Al1 As2 In2 P1 (space group Cm, monoclinic), (010)-oriented surface, 4.1 Å thick by PET-MAD-S 1.6 (machine-learned potential) => surface energy per unit area 0.58 J/m2
ordered AgCd0.5Hg0.5AsS3 (space group P1, triclinic) by optB88-vdW => enthalpy of mixing ΔH_mix from the Cc end members AgHgAsS3 and AgCdAsS3 0.340 meV per atom
Ge2 S3 Se3 Sn1 (space group P31m, trigonal), two-dimensional structure, thickness of 3 layers by HSE06@PBE (remark: doubtful: the smearing may have much effect on the result) => computed E_gap 0.74 eV
Al2 In1 O6 Sc1 (space group R3, rhombohedral) by GGA-PBEsol => lattice constant a 5.114 Å, lattice parameter c 13.29 Å
O1 S1 Ti2 (space group Imm2, orthorhombic), (010)-oriented surface, 12.2 Å thick by GGA-PBEsol => surface energy per unit area 1.15 J/m2
GaAl2Sb3 (space group P3m1), neutral Sb vacancy (next to 4 Al), 24-atom cell, from the pure elements by GGA-PBEsol => formation energy E_f 3.23 eV
B1 Be1 Zr1, slab cut parallel to the (11-20) plane, ~8 Å thick, indexed on the ordered crystal's axes by LDA => DOS within ~0.2 eV of E_F 0.495 states/eV per atom
MnBi2Se4 (space group P-1) by LDA (remark: not the ground state) => largest on-site spin moment 4.631 Bohr magnetons; vs measured: MnBi2Se4 (C2/m): ordered moment = 3.45 μB (single crystal, for Mn, 4.2 K, single-crystal neutron diffraction)
Fe1 Sb2 (space group Pnnm, orthorhombic), (001)-oriented surface, 6.2 Å thick by GGA-PBE (remark: doubtful: it includes the strain energy of another functional's geometry) => surface energy per unit area 1.28 J/m2
ordered Sc0.8In0.2N (space group Immm, orthorhombic), (010)-oriented surface, 6.8 Å thick by GGA-PBE => surface energy per unit area 1.05 J/m2
InGa5P3As3 (space group P31m), (10-10) surface, 18.1 Å film by PW91 (remark: doubtful: it includes the strain energy of another functional's geometry) => surface energy per unit area 0.50 J/m2
θ-Al2Cu, Pd_Cu, 1 out of 8 by MACE-MPA-0 (machine-learned potential) => substitutional energy -1.26 eV
cubic NbC by LAK => DOS within ~0.4 eV of E_F 0.332 states/eV per atom
Bi2 Mn1 Te4 (space group R-3m, rhombohedral) by PBE+D3(BJ) => formation energy per atom -0.21 eV per atom
ordered AlAs0.5Sb0.5 (space group Cm, monoclinic) by GGA-PBEsol => closest atom–atom distance 2.572 Å
Al3 Cu1 Ni2 (space group P4mm, tetragonal), neutral Ni_Cu, cell size N_atoms = 24 by GGA-PBEsol => mean outward relaxation of the nearest neighbours around the defect -0.010 Å, maximum change in position of a host atom 0.089 Å
ZrTiCoSi2 (space group I-4m2), (100) surface, 3.8 Å film by GGA-PBEsol => computed E_gap 0.00 eV
ordered W0.25Mo0.75 (space group P4/mmm, tetragonal), (110)-oriented surface, 4.5 Å thick by EAM (force field) => surface energy per unit area 2.27 J/m2
Bi1 Sb1 Te3 (space group R3m, rhombohedral), two-dimensional structure, thickness of 2 layers by optB86b-vdW (remark: doubtful) => valence band maximum below the vacuum level 4.99 eV
Ni2 Pd1 Pt2 (space group Cm, monoclinic) by LDA => DOS within ~0.4 eV of E_F 1.548 states/eV per atom, DOS spin polarization near E_F -33.52 %, largest on-site spin moment 0.720 Bohr magnetons
Ge2 N4 Si1 (space group Pm, monoclinic) by GGA-PBEsol => lattice constant a 7.907 Å, lattice parameter b 3.024 Å, lattice parameter c 7.913 Å
hexagonal HfB2 by revPBE => DOS within ~0.4 eV of E_F 0.091 states/eV per atom
C2 In2 Na1 Tl1 (space group P-6m2, hexagonal), Cd_Tl, 1 out of 4 by PET-OMat-S (machine-learned potential) => substitutional energy 0.41 eV
millerite (NiS) (space group R3m, rhombohedral), (11-20)-oriented surface, 9.4 Å thick by LDA (remark: doubtful) => DOS within ~0.2 eV of E_F 0.453 states/eV per atom
Mo1 N1 Ti1 (space group C2/c, monoclinic), S_N, 1 out of 10 by r²SCAN (remark: doubtful: it includes the strain energy of another functional's geometry) => substitutional energy 2.09 eV
GeSb2Te4 (space group R3m) by rev-vdW-DF2 => volume 31.2 Å³/atom
6H-PbI2, two-dimensional structure, thickness of 3 layers by HSE06@PBE => valence band maximum below the vacuum level 6.58 eV
In2Ga2AlAs5 (space group R3m), (11-20) surface, 8.3 Å film by SevenNet-0 (machine-learned potential) => surface energy per unit area 0.44 J/m2
ordered EuSe0.25S0.75 (space group Pm-3m, cubic) by PW91 (remark: doubtful) => DOS within ~0.4 eV of E_F 0.841 states/eV per atom, DOS spin polarization near E_F 80.65 %
HfNbTa4Si12 (space group I222) by WC (remark: doubtful: it includes the strain energy of another functional's geometry) => enthalpy of mixing ΔH_mix from the C222 end members HfTa2Si6 and NbTa2Si6 0.705 meV per atom
WMoSi4 (space group P4/mmm), (110) surface, 9.0 Å film by optB88-vdW => work function Φ 4.45 eV
Sc2InAl2N5 (space group R3m), Pb substituting for In, 1 in 4 by GGA-PBEsol => lattice constant a 3.083 Å, lattice parameter c 37.94 Å, avg. dopant–NN distance (6 neighbors) 2.316 Å, change in cell volume per atom 0.983 %